Computed values

FeB-type manganese monoboride, +0.75% strain applied along the [010] axis; PBEsol; volume per atom: 8.1 Å³/atom; vs experiment: unstrained MnB (Pnma): volume 8.59 Å³/atom (300 K, diffraction)
TiNbPd8 (space group P4/m); PET-MAD-S 1.6 (machine-learned potential); volume per atom: 15.2 Å³/atom
Mo3VB4 (space group No. 36), Cmc21 atomic arrangement with 40% mixed pairs; PET-OMAD-S (machine-learned potential); volume per atom: 9.9 Å³/atom
C4H8N2O3 (space group P21), at 3 GPa; rVV10; volume per atom: 7.2 Å³/atom; vs experiment: C4H8N2O3 (P21) at ambient pressure: volume 8.03 Å³/atom (90 K, diffraction)
PbCoC2O6 (space group R-3m); PBEsol; volume per atom: 11.4 Å³/atom
GaAuSe2 (space group No. 115); r2SCAN; volume per atom: 24.6 Å³/atom
dizirconium silicide (space group No. 140); r2SCAN; volume per atom: 19.4 Å³/atom; vs experiment: volume 19.29 Å³/atom (diffraction)
InTi2C (space group No. 160); PBEsol; volume per atom: 14.7 Å³/atom
C8H10N2O3 (space group No. 9); PET-OMat-S+D3(BJ) (machine-learned potential) (remark: doubtful: it relaxed to a cell whose proportions differ from the given one's by over 8%); volume per atom: 9.7 Å³/atom; vs experiment: volume 10.17 Å³/atom (223 K, diffraction)
Mo2WTaC4 (space group No. 156), at 1.5 GPa; PBEsol; volume per atom: 10.4 Å³/atom
BiScPb2O6 (space group No. 225); WC; volume per atom: 14.0 Å³/atom
Sr2Ba2SiGe (space group No. 115); r2SCAN; volume per atom: 40.3 Å³/atom
uranium dibismuthide (space group No. 129); rVV10 (remark: not the ground state); volume per atom: 31.4 Å³/atom; vs experiment: volume 29.33 Å³/atom (diffraction)
ordered Cd0.8Zn0.2O (space group No. 160), at 2 GPa; r2SCAN; volume per atom: 15.3 Å³/atom
Al3Pd2Fe (space group No. 123); r2SCAN; volume per atom: 13.2 Å³/atom
PbHg3Se3Te (space group Pmm2); PET-OMAD-S (machine-learned potential); volume per atom: 32.5 Å³/atom
PtTi3Si4 (space group No. 6), -0.75% strain applied along the [001] axis; PBEsol; volume per atom: 14.4 Å³/atom
WSnS2Se2 (space group No. 164); rev-vdW-DF2; volume per atom: 21.7 Å³/atom
BiAs7O12 (space group No. 1); r2SCAN+D3(BJ); volume per atom: 15.3 Å³/atom
FeCo2NiPd (space group P-1), P-1 order with 80% unlike pairs; PBEsol; volume per atom: 11.5 Å³/atom
Ta6CN5 (space group No. 38); r2SCAN; volume per atom: 11.5 Å³/atom
C6H6BrN (space group No. 11), at 3 GPa; PET-OMAD-S+D3(BJ) (machine-learned potential); volume per atom: 8.9 Å³/atom; vs experiment: C6H6BrN (P21/m) at ambient pressure: volume 11.43 Å³/atom (120 K, diffraction)
stannite Cu2ZnGeSe4 (space group I-42m), +2% biaxial strain in the (100) plane; OFR2; volume per atom: 21.7 Å³/atom; vs experiment: unstrained Cu2ZnGeSe4 (I-42m): volume 21.73 Å³/atom (diffraction)
Hg3BeS2Te2 (space group No. 160); PBEsol; volume per atom: 26.6 Å³/atom